According to PBEsol, Co9Fe (space group P-6m2, hexagonal) (under uniaxial strain of +3% in the [1-100] direction) has a calculated band gap of 0.00 eV.

According to HSEsol, a 2D sheet of ordered Cd0.5Zn0.5Br2 has a calculated band gap of 4.64 eV.

At the r2SCAN+rVV10 level, CrNbO4 (space group I-4m2, tetragonal) ((110) biaxial strain, ε = +1%) shows a calculated band gap of 0.43 eV. Experimentally, unstrained CrNbO4 (alloy, P42/mnm) has a band gap of 2.39 eV (UV-vis diffuse reflectance).

According to r2SCANh, ordered Ga0.2Al0.8As (space group R3m, rhombohedral) has a calculated band gap of 2.19 eV.

At the HSE06 level, O2Ti (space group Fd-3m, cubic) (-2.4% axial strain along [001] at fixed cross-section) shows a calculated band gap of 4.85 eV. Experimentally, unstrained O2Ti (anatase, I41/amd) has a band gap of 3.28 eV (commercial powder, 9 m2/g).

According to r2SCAN+D3(BJ), InSb3Te6 (space group Cm) has a calculated band gap of 0.22 eV.

At the PBE level, O6Pb2SnTi (space group Fm-3m, cubic) (under uniaxial strain of -1% in the [110] direction) shows a calculated band gap of 2.54 eV.

At the PBE0@PBE level, GeSeSn2Te2 (space group P3m1, trigonal) (+4.5% shear, axes [1-100] and [0001]) shows a calculated band gap of 0.99 eV.

At the r2SCAN level, marcasite P2Ru (under 4 GPa) shows a calculated band gap of 0.62 eV. Measurements on P2Ru (Pnnm) at ambient pressure find an optical gap of 1.0 eV (ceramic, 298 K, approximate, sintered, diffuse reflectance).

According to HSE06, HfO8Ti2Zr (space group Cm, monoclinic) (under uniaxial strain of -1% in the [010] direction) has a calculated band gap of 5.07 eV.

At the PBE0 level, GaB2As3 (space group P3m1) shows a calculated band gap of 1.55 eV.

At the LDA level, Al2HfO6Sr (space group P4/mmm, tetragonal) (in the BaAl2HfO6 lattice) shows a calculated band gap of 2.03 eV.